First-principles data

Q: What does r2SCAN+rVV10 give for Sc3Sb2Se (space group Immm)?
A: The mean atomic volume is 23.5 Å3/atom.

Task: estimate the DFT (r2SCAN) result for InGa3N4 (space group Cm).
Answer: mean atomic volume 12.4 Å3/atom

Q: What does DFT (r2SCAN) give for Al5As3Se3 (space group Pmm2)?
A: The mean atomic volume is 24.1 Å3/atom.

Task: estimate the DFT (r2SCAN) result for Cu4ZrTe4 (space group I-42m).
Answer: mean atomic volume 24.9 Å3/atom

Task: estimate the PBE0 result for CaLu2O4 (space group Cmcm).
Answer: mean atomic volume 13.4 Å3/atom
In the lab, CaLu2O4 (Pnma) shows a volume of 13.29 Å³/atom (diffraction).

Q: What does DFT (r2SCAN) give for CaNiIn2 (space group Cmcm)?
A: The mean atomic volume is 21.3 Å3/atom.

Task: estimate the DFT (r2SCAN) result for ZnInGeAs3 (space group I-42d).
Answer: mean atomic volume 24.5 Å3/atom

Q: What does r2SCAN+U+rVV10 give for Cu2(PO4)F (space group C2/c)?
A: The mean atomic volume is 10.7 Å3/atom.
Experiment gives it a volume of 10.70 Å³/atom (diffraction).